DFT results

tetragonal TaAgAl in P4/nmm by DFT-PBEsol → compression modulus 135 GPa
rhombohedral Zr3SeS2 in R32 by DFT-HSE06 → G_VRH 92.63 GPa, Young's modulus (Voigt–Reuss–Hill average) 229.0 GPa, maximum phonon frequency at Γ (simulation cell) 327.4 cm-1, mixing energy relative to ZrS and ZrSe in the P-6m2 structure 20.95 meV atom⁻¹, Poisson's ratio (Hill) 0.236, polycrystalline longitudinal elastic wave velocity vl 6.521 km/s
orthorhombic SrHN in Pnma by DFT-PBEsol → total (electronic + ionic) dielectric constant 38.2
trigonal Ga3PAsSb in P3m1, in the unit cell of In3PAsSb by PET-MAD-S 1.6 (machine-learned potential) → lowest ω_opt(Γ) (< 0 if imaginary) 36.31 cm-1
triclinic V2O5 in P-1, +1% [100] uniaxial strain by DD-r2SCANH → calculated direct gap Eg,dir 3.933 eV [experimental value: unstrained V2O5 (Pmmn): smallest direct gap 2.3 eV (powder, diffuse reflectance)]
orthorhombic Cs4Cu2AuAg in Pmm2 by DFT-HSE06 (remark: doubtful: it relaxed to a cell whose proportions differ from the given one's by over 8%) → V/N 43.5 Å³ per atom
tetragonal Sc2AlN3 in I4/mmm, P = 4.5 GPa by PET-MAD-S 1.6+D3(BJ) (machine-learned potential) → V/N 10.1 Å³ per atom
AgRhGeS4 in Imma by DFT-r2SCAN → lowest ω_opt(Γ) (< 0 if imaginary) 82.33 cm-1, lattice thermal conductivity (κxx + κyy + κzz)/3 at room temperature 4.960 W/mK, directionally averaged lattice thermal conductivity at room temperature without isotope scattering 5.010 W/mK
Hf2InC MAX phase in P63/mmc, at 4 GPa by DFT-HSE06 → V/N 17.2 Å³ per atom
3R-MoS2, -1% [1-100] uniaxial strain by GFN1-xTB (tight binding) (remark: doubtful: it relaxed to a cell whose proportions differ from the given one's by over 8%) → lowest ω_opt(Γ) (< 0 if imaginary) 239.4 cm-1
trigonal MgBeZn2S4 in P3m1 by DFT-r2SCAN → V/N 19.1 Å³ per atom
rhombohedral GeAs2Te4 in R-3m by optB88-vdW → lowest ω_opt(Γ) (< 0 if imaginary) -64.53 cm-1
SrZn2O3 in Immm by r2SCAN+D4 → E_f -2.10 eV per atom
NiAs-type SnCu by DFT (LDA) → V/N 17.6 Å³ per atom [experimental value: volume 19.33 Å³/atom (diffraction)]
rhombohedral MgZn6Se5Te2 in R3m by DFT-HSE06 → calculated band gap Eg 1.24 eV
tetragonal K2HfCl4Br2 in I4/m by DFT-PBEsol → E_f -1.93 eV per atom
trigonal Au2Cd3 in P-3m1 by DFT-PBEsol → V/N 20.6 Å³ per atom
rhombohedral MnPtBr6 in R-3 by DFT-PBEsol → E_f -0.55 eV per atom
MgHfZn2 in Fm-3m, on the lattice of MgTiZn2 by HSE12 → calculated band gap Eg 0.00 eV
orthorhombic InGa5NPSb4 in Pmm2 by PET-OMat-S (machine-learned potential) → E_f -0.11 eV per atom
monoclinic Na2LiTaO4 in Cm by DFT-r2SCAN → total (electronic + ionic) dielectric constant 58.0
LaEuPo2 in P4/mmm by DFT-HSE06 → total magnetic moment per atom 1.76 μ_B/atom
KSrI3 in Cmcm, at 2 GPa by DFT-r2SCAN (remark: without LO-TO splitting) → highest Γ-point phonon frequency 154 cm-1
Cs2ZrBr3Cl3 in P1 by DFT-r2SCAN (remark: doubtful) → mh* (harmonic average over directions) 1.958 m0